Simulation summary

| Compound | Space group | Case | Theory | Remark | Result | measured |
|---|---|---|---|---|---|---|
| tetragonal YSc₄InN₆ | No. 99 | - | MACE-MPA-0 (machine-learned potential) | - | second-order elastic constant C44 139.8 GPa | - |
| β-Si₃N₄ | No. 176 | started as P63/m | BLYP | - | isotropic shear modulus μ (Hill approximation) 123.2 GPa; Young's modulus E in the Hill approximation 311.3 GPa; second-order elastic constant C11 390.9 GPa; second-order elastic constant C12 166.7 GPa; second-order elastic constant C13 88.35 GPa | shear modulus 120 GPa (β, ceramic, sintered with 2 wt% Al2O3 and 6 wt% Y2O3, over 99.5% dense), Young's modulus 310 GPa (ceramic, hot-pressed, Si3N4 > 95%), C11 438 GPa (β, ceramic, single-crystal constants from X-ray elastic constants via Kröner model, gas-pressure sintered, X-ray diffraction sin²ψ), C12 195 GPa (β, single crystal), C13 120 GPa (β, single crystal, single-crystal grains in sintered ceramic) |
| cubic ordered SrHf₀.₅Zr₀.₅O₃ | No. 225 | at 3 GPa | LAK | - | CBM effective mass 0.52 m₀ | - |
| rhombohedral Sb₂Se₂Te | No. 166 | +3% biaxial strain in the (0001) plane | PBE+D3(BJ) | - | a 4.232 Å; unit cell dimension c 27.63 Å; ρ 6.151 g/cc; mean nearest-neighbour distance 2.908 Å; shortest Te–X distance (X in the first shell) 3.157 Å; first-shell Te bond distance (max.) 3.157 Å | unstrained Sb2Se2Te (tetradymite type, R-3m): a = 4.115 Å |
| hexagonal HfRe₂ | No. 194 | - | LDA (VWN) | - | DOS near E_F (about ±0.4 eV) 0.871 states/eV per atom | - |
| rhombohedral ordered Sr₀.₅Ca₀.₅O | No. 166 | - | MACE-MPA-0 (machine-learned potential) | - | bulk modulus K 92 GPa | - |
| wurtzite MgO | P63mc | - | GW (G0W0 from LDA) | - | theoretical smallest valence-to-conduction band gap at the same k-point 5.997 eV | MgO (magnesia, Fm-3m): band gap 7.8 eV |
| tetragonal ordered Sn₀.₅Ge₀.₅Se | No. 129 | - | rev-vdW-DF2 | - | E_form -0.17 eV per atom | - |
| monoclinic TiTaMoSi₆ | No. 3 | - | rSCAN | - | DOS near E_F (about ±0.2 eV) 0.305 states/eV per atom | - |
| MoSi2-type Ti₂Pd | No. 139 | - | PBEsol | - | DOS near E_F (about ±0.2 eV) 0.656 states/eV per atom; mean magnitude of the group velocity on the Fermi surface 4.076 10⁵ m/s | - |
| hexagonal ZnTe | No. 186 | - | PBEsol | - | V/N 28.0 Å^3/atom | ZnTe (F-43m): volume 28.22 Å³/atom (diffraction) |
| Sr2NbTiO6 | I4/m | - | r2SCAN | - | DOS near E_F (about ±0.2 eV) 0.219 states/eV per atom | - |
| BiIn3Se2Te4 | - | sheet | PBE | doubtful | E_vac − E_CBM 4.81 eV | - |
| hexagonal GaSb | No. 194 | - | LDA | - | DOS near E_F (about ±0.2 eV) 0.558 states/eV per atom; mean magnitude of the group velocity on the Fermi surface 9.445 10⁵ m/s; energy difference ΔE with respect to the wurtzite phase 164.1 meV/atom | - |
| orthorhombic ordered Ba₀.₅Sr₀.₅HfO₃ | No. 44 | +1.12% shear strain between [100] and [010] | MS2 | - | CBM effective mass 0.58 m₀ | - |
| monoclinic ordered AlP₀.₃₇₅As₀.₆₂₅ | No. 8 | Cm order with 50% unlike pairs | PET-MAD-S 1.6 (machine-learned potential) | - | total energy minus that of the Cm configuration in which 46% of pairs are unlike -1.409 meV/atom | - |
| monoclinic ordered Ge₀.₂₅Sn₀.₇₅O₂ | No. 12 | - | PBEsol | - | ρ 6.729 g/cc; mean nearest-neighbour distance 1.968 Å; a 9.307 Å; lattice parameter b 6.269 Å; unit cell dimension c 4.710 Å; β (conventional cell) 90.22 degrees | - |
| monoclinic Ni₃PdGeSi₃ | No. 6 | - | r2SCAN | - | theoretical bandgap 0.00 eV | - |
| inverse Heusler Mn2CoAl | F-43m | - | MACE-MPA-0 (machine-learned potential) | without LO-TO splitting | highest phonon wavenumber at q = 0 (without LO–TO splitting) 277 cm-1 | - |
| MgSnZn2O4 | C2/m | - | PBE+D3(BJ) | doubtful | hole effective mass (harmonic mean over directions) 1.130 m₀ | - |
| SiS2 | - | sheet | PBEsol | - | CBM effective mass 0.27 m₀ | - |
| tetragonal Cu₃VO₄ | No. 121 | +2% uniaxial strain along [100] | PBE | - | V/N 11.9 Å^3/atom | - |
| rhombohedral InAlO₃ | No. 155 | - | PBE | - | E_form -2.20 eV per atom | - |
| cubic ordered ZnSe₀.₂₅S₀.₇₅ | No. 215 | at 15 GPa | PBEsol | - | softest optical mode frequency at q = 0 (negative if unstable) 43.44 cm-1; orientationally averaged electronic relative permittivity ε_r,∞ 6.367; orientationally averaged refractive index in the long-wavelength limit 2.523; extraordinary minus ordinary refractive index 0.000 | - |
| orthorhombic ordered Zr₀.₂₅Ti₀.₇₅O₂ | No. 21 | -2.4% uniaxial strain along [001], other dimensions held | PBE | - | mean nearest-neighbour distance 1.935 Å; shortest Ti–X distance (X in the first shell) 1.908 Å; first-shell Ti bond distance (max.) 2.081 Å | - |
| hexagonal NbMoTe₄ | No. 187 | - | rVV10 | - | DOS near E_F (about ±0.2 eV) 0.551 states/eV per atom | - |
| Nd3MnGa10 | Pmmm | - | PBE | - | a 4.242 Å; lattice parameter b 4.274 Å; unit cell dimension c 15.81 Å | - |
| Eu7Co4InGe12 | P4/m | - | PBE+U | - | V/N 20.9 Å^3/atom | - |
| 3C-GaP | - | - | HSEsol | - | theoretical bandgap 2.19 eV | band gap 2.26 eV (300 K) |
| tetragonal Ir₂Pd | No. 139 | - | PBEsol | - | softest optical mode frequency at q = 0 (negative if unstable) 127.8 cm-1 | - |
| trigonal B₂NP | No. 156 | +1% uniaxial strain along [0001] | PET-OMat-S (machine-learned potential) | - | V/N 8.9 Å^3/atom | - |
| triclinic ordered Hf₀.₇₅Zr₀.₂₅O₂ | No. 2 | - | revPBE | doubtful | hole effective mass (harmonic mean over directions) 1.270 m₀ | - |